CuYBaTe3 (Cmcm) by DFT-HSE06 → average volume per atom 31.5 A^3/atom; vs expt.: volume = 30.44 Å³/atom (diffraction)
Bi4PbPt3 (P6_3/mmc) by DFT-r2SCAN → average volume per atom 28.3 A^3/atom